{"compound": "rhombohedral ordered Sc0.5Ga0.5N", "space_group": "R-3m", "system": "at 12 GPa", "method": "MACE-MPA-0+D3(BJ) (machine-learned potential)", "volume [Å³ per atom]": 9.8}
{"compound": "hexagonal ordered W0.75Mo0.25S2", "space_group": "P-6m2", "system": "-4.5% biaxial strain in the (0001) plane", "method": "PBE+D3(BJ)", "energy relative to the unstrained cell [meV/atom]": 73.06, "mean in-plane stress, positive in tension [GPa]": -15.97}
{"compound": "monoclinic ScCu3In2O6", "space_group": "C2/m", "system": "+2.4% biaxial strain in the (001) plane", "method": "GGA-PBEsol", "longest distance from Cu to its first shell of neighbours [Å]": 1.821, "strain normal to the (001) plane [%]": -1.526}
{"compound": "monoclinic ScAl5N6", "space_group": "C2/m", "method": "LDA (VWN)", "hole mass (harmonic mean over directions) [m_e]": 0.562}
{"compound": "BaPtGe", "space_group": "P213", "method": "GGA-PBE", "volume [Å³ per atom]": 26.8, "observed": "volume 25.59 Å³/atom (diffraction)"}
{"compound": "trigonal SiC", "space_group": "P3m1", "method": "GGA-PBEsol", "lattice constant a [Å]": 3.080, "lattice constant c [Å]": 12.60, "density [g/cm³]": 3.216, "mean distance to the nearest neighbour [Å]": 1.886, "shortest distance from Si to its first shell of neighbours [Å]": 1.885, "longest distance from Si to its first shell of neighbours [Å]": 1.895, "observed": "SiC (4-layer polytype, P63mc): density 3.18 g/cm³ (ceramic, sintered, mixed 4H/6H, powder with 0.38 wt% O)"}
{"compound": "rhombohedral Cr2Se2Te", "space_group": "R3m", "method": "rev-vdW-DF2", "formation energy [eV per atom]": -0.29}
{"compound": "tetragonal CaPbZrTiO6", "space_group": "P4mm", "method": "HSE", "calculated smallest direct gap [eV]": 4.241}
{"compound": "monoclinic CoNiSi2", "space_group": "P21", "system": "-3.6% uniaxial strain along [100]", "method": "GGA-PBEsol", "density of states within about 0.2 eV of the Fermi level [states/eV per atom]": 0.385, "energy relative to the unstrained cell [meV/atom]": 12.07, "uniaxial stress, positive in tension [GPa]": -10.34}
{"compound": "rhombohedral CoAl", "space_group": "R-3m", "system": "-0.75% uniaxial strain along [11-20]", "method": "GGA-PBE", "net magnetic moment [μB per atom]": 0.32}
{"compound": "hexagonal close-packed Mn", "method": "MACE-MPA-0 (machine-learned potential)", "remark": "without LO-TO splitting", "highest zone-center phonon frequency [cm⁻¹]": 135}
{"compound": "monoclinic ordered In0.5Ga0.5AlO3", "space_group": "Cm", "method": "GGA-PBEsol", "lattice constant a [Å]": 12.44, "lattice constant b [Å]": 3.086, "lattice constant c [Å]": 5.843, "density [g/cm³]": 5.072, "mean distance to the nearest neighbour [Å]": 1.828, "β of the conventional cell [°]": 102.6}
{"compound": "orthorhombic SnSi5", "space_group": "Imm2", "system": "-1% biaxial strain in the (001) plane", "method": "GGA-PBEsol", "lattice constant a [Å]": 3.925, "lattice constant b [Å]": 11.77, "lattice constant c [Å]": 5.672, "density [g/cm³]": 3.284, "mean distance to the nearest neighbour [Å]": 2.376, "shortest distance from Sn to its first shell of neighbours [Å]": 2.541}
{"compound": "tetragonal Co3Ni3Cd2C2", "space_group": "P4mm", "system": "+0.5% biaxial strain in the (110) plane", "method": "PET-OMat-S (machine-learned potential)", "energy relative to the unstrained cell [meV/atom]": 0.517, "mean in-plane stress, positive in tension [GPa]": 1.445}
{"compound": "orthorhombic CuAgCr2Ti2S8", "space_group": "Imm2", "system": "+3% uniaxial strain along [100]", "method": "r²SCAN+rVV10", "net magnetic moment [μB per atom]": 0.43}
{"compound": "hexagonal ordered Si0.5Ge0.5", "space_group": "P-6m2", "system": "+0.8% uniaxial strain along [11-20]", "method": "Tersoff (force field)", "lowest optical phonon at the zone centre (negative if imaginary) [cm⁻¹]": 83.86}
{"compound": "hexagonal GaP", "space_group": "P63mc", "system": "on the lattice of InP", "method": "PBE+D4", "remark": "doubtful", "shear modulus (Hill average) [GPa]": 29.06, "Young's modulus (Hill average) [GPa]": 54.71, "elastic constant C11 [GPa]": 53.38, "elastic constant C12 [GPa]": 5.54, "elastic constant C13 [GPa]": -10.52, "elastic constant C33 [GPa]": 71.13, "observed": "unstrained GaP (F-43m): shear modulus 56.5 GPa, Young's modulus 140 GPa"}
{"compound": "hexagonal ZnSiN2", "space_group": "P-6m2", "method": "PBEsol+D3(BJ)", "volume [Å³ per atom]": 11.2}
{"compound": "tetragonal CuInSb", "space_group": "I4mm", "method": "r²SCAN+rVV10", "remark": "doubtful: it includes the strain energy of another functional's geometry", "formation energy [eV per atom]": 0.20}
{"compound": "monoclinic ordered Hf0.5Zr0.5O2", "space_group": "C2/m", "method": "GGA-PBE", "calculated smallest direct gap [eV]": 4.403}
{"compound": "orthorhombic LiH2OCl", "space_group": "Cmcm", "system": "+1.5% biaxial strain in the (100) plane, other dimensions held", "method": "PBE+D3", "remark": "doubtful", "hole mass (harmonic mean over directions) [m_e]": 1.773}
{"compound": "trigonal ZnSnSSe", "space_group": "P3m1", "method": "GGA-PBEsol", "density [g/cm³]": 4.911, "mean distance to the nearest neighbour [Å]": 2.484, "lattice constant a [Å]": 3.855, "mean distance from the Zn site to its 3 nearest neighbours [Å]": 2.275}
{"compound": "rhombohedral ordered Sc0.4In0.4Ga0.2N", "space_group": "R3m", "system": "+2% uniaxial strain along [0001]", "method": "GGA-PBEsol", "lattice constant a [Å]": 3.176, "lattice constant c [Å]": 39.48, "density [g/cm³]": 6.636, "mean distance to the nearest neighbour [Å]": 2.240, "shortest distance from In to its first shell of neighbours [Å]": 2.302, "longest distance from In to its first shell of neighbours [Å]": 2.327}
{"compound": "monoclinic ordered GaP0.75As0.25", "space_group": "Cm", "system": "+1.5% uniaxial strain along [010]", "method": "HSE06@PBE", "calculated smallest direct gap [eV]": 1.840}